Calculated properties

r2SCAN run on ilmenite NiTiO3 (R-3), at 8 GPa finished: magnetic moment per atom = 0.40 μB/atom [measured: NiTiO3 (R-3) at ambient pressure: saturation moment per atom 0.446 μB (in a saturating field, 1.5 K, pulsed-field magnetisation)]
PBEsol run on EuCuAs (P-62m, no. 189) finished: volume = 19.1 Å³ per atom
MGGAC run on Ti3Ru3Si2Ge (P-6, no. 174) finished: DOS near EF (about ±0.2 eV) = 0.580 states/eV per atom
HSE06 run on Dy3Ag3Si2Ge (P-62m) finished: DOS near EF (about ±0.2 eV) = 0.107 states/eV per atom, electron spin polarization in an energy window around EF = 5.44 %, largest atomic spin magnetic moment = 5.048 μ_B
TASK run on rock-salt rubidium fluoride (Fm-3m, no. 225) finished: electron band mass = 0.51 m0
PBEsol run on magnesium acetylide (MgC2) (I4/mmm, no. 139) (remark: without LO-TO splitting) finished: highest phonon wavenumber at q = 0 (without LO–TO splitting) = 1884 cm^-1
SevenNet-0 (machine-learned potential) run on Ni5Cu3 (R-3m) (remark: without LO-TO splitting) finished: highest phonon wavenumber at q = 0 (without LO–TO splitting) = 293 cm^-1
HSE06 run on Ti4InN2S (P-6m2), -2.4% biaxial strain in the (11-20) plane finished: calculated bandgap energy = 0.00 eV
SCAN run on CaHg3STe3 (Amm2) finished: E_f = -0.41 eV atom⁻¹
r2SCAN run on Rb2TaBr2I4 (I4/mmm) finished: D_calc = 4.757 g/cm^3, mean nearest-neighbour (NN) spacing = 2.961 Å, a = 8.273 Å, lattice parameter c = 10.40 Å, mean distance between the tantalum site and the 6 closest atoms = 2.718 Å
PET-OMat-S (machine-learned potential) run on Ag5Pd3 (Amm2, no. 38) finished: E_f = -0.06 eV atom⁻¹
HSE06+D3 run on In3Ga5Se5S3 (P3m1, no. 156), 2 GPa finished: calculated bandgap energy = 1.67 eV